LiGe3SbTe5 in R3m, temperature: 600, doping: 19 | a constant relaxation time in r²SCAN with spin-orbit coupling | Seebeck coefficient at 600 K and an electron concentration of 10¹⁹ cm⁻³ in the constant relaxation time approximation -220 μV K⁻¹ | CRTA Seebeck coefficient α at nh = 10¹⁹ cm⁻³ and T = 600 K 302 μV K⁻¹
W2N3 in P63/mmc | r2SCAN meta-GGA | ρ 11.80 g/cm³ | signed distance to the hull of all other phases (positive above) 376 meV/atom | energy of cohesion 6.25 eV/atom | density of states at the Fermi energy 0.37 per eV per atom
Zr2NiAs2 in P63/mmc | r²SCAN+rVV10 | incompressibility 151 GPa
ordered CuIn0.5Al0.5Se1.5S0.5 in P1 | HSE06 hybrid DFT | computed band gap Eg 1.59 eV
dialuminum triselenide in Cc | r²SCAN+rVV10 | mean atomic volume 24.8 Å³/atom [experiment: volume = 24.63 Å³/atom (diffraction)]
orthorhombic silicon(IV) sulfide | r²SCAN+rVV10 | incompressibility 17 GPa
(110)-oriented In4PbBi3 surface in I4/mcm | r²SCAN+rVV10 | work function Φ 4.17 eV
Co2Ge3 in C2/c | r2SCAN meta-GGA (remark: the magnetic order is undecided) | net magnetization 0.03 μB per atom
ordered In0.125Ga0.875Sb in F-43m | r²SCAN+rVV10 | incompressibility 54 GPa
zinc aluminate spinel | r2SCAN meta-GGA (remark: without LO-TO splitting) | highest-frequency Γ mode without LO–TO splitting 781 1/cm [experiment: highest zone-centre phonon = 758 cm⁻¹ (single crystal, Raman)]
ThMg in P4/nmm | r2SCAN meta-GGA | spectral width of the hyperbolic region 0.00 eV | CIE 1976 a,b chroma 2 | lightness in CIE L*a*b* colour space 89 | CIELAB a* 1 | colour coordinate b* 1 | minimum ħω_p over polarizations 3.88 eV
TaV2C in Cmcm | r2SCAN meta-GGA | net magnetization 0.00 μB per atom
Ca30FeVO32 in P4/mmm | Boltzmann equation in r²SCAN+U | average frequency-normalised phonon broadening at room temperature from r2SCAN+U Boltzmann transport calculations 1.89 %
Hf2GaSb3 in P-4m2 | Eliashberg theory (on r²SCAN's linear response, with PBEsol's spin-orbit correction) | Sommerfeld coefficient γ (r2SCAN, SOC-corrected where applicable) 7.87 mJ/(mol K²) | anisotropic Eliashberg Tc (r2SCAN, with any spin-orbit correction) 1.1 K | electron-phonon coupling constant 0.50 | Tc (isotropic Migdal–Eliashberg) 1.0 K | clean-limit London penetration depth (r2SCAN, with any spin-orbit correction) 62 nm | ξ_clean (r²SCAN, incl. spin-orbit coupling correction, if any) 543 nm
(131)-oriented Y2Se surface in Cmcm | r2SCAN meta-GGA | work function Φ 3.13 eV
chalcopyrite cadmium silicon diarsenide, temperature: 300 | HSE06 hybrid DFT | BTE-predicted c-direction phonon thermal conductivity κph at room temperature in HSE06 7.83 W/m·K
hafnium(IV) silicate in I41/amd | DD-r²SCANH with spin-orbit coupling | computed band gap Eg 8.62 eV [experiment: HfSiO4 (amorphous): band gap = 6.0 eV]
Ni3Sn-type MoRh3 | phonons alone in r²SCAN, at 300 K | electron MFP at room temperature (r²SCAN, incl. SOC correction if any) 6.2 nm | intrinsic (phonon-limited) resistivity ρ at room temperature 19.68 micro-ohm cm
K2SnAs2S6 in P-3 | r²SCAN+rVV10 | ρ 3.23 g/cm³ | signed distance to the hull of all other phases (positive above) -30 meV/atom | energy of cohesion 3.46 eV/atom [experiment: K2SnAs2S6 (phase not stated): density = 3.18 g/cm³ (calculated from X-ray cell)]
FeSi-type chromium monosilicide | r2SCAN meta-GGA | mean atomic volume 12.3 Å³/atom [experiment: volume = 12.33 Å³/atom (diffraction)]
CrTiVTe4 in Cm | r2SCAN meta-GGA | shear modulus of elasticity 27 GPa | E-modulus 69 GPa
CdIn3AsTe4 in P1 | HSE06 hybrid DFT | Nv*K* (electrons, HSE06) 0.9 | me* (HSE06, lightest direction) 0.10 mₑ | HSE06 electron effective mass along the heaviest direction 0.11 mₑ | minimum same-k energy spacing from the lowest conduction band to the next near the conduction band minimum in HSE06 2.02 eV | assured Nv*K* for electrons (HSE06) 0.9 | assured m*_DOS,e (HSE06) 0.10 mₑ
CaGa2 in P63/mmc | optB86b-vdW | net magnetization 0.00 μB per atom
NbBr2Cl2 in Immm | strained cells' stresses (r²SCAN+rVV10) | longitudinal elastic constant supplied to AMSET 33 GPa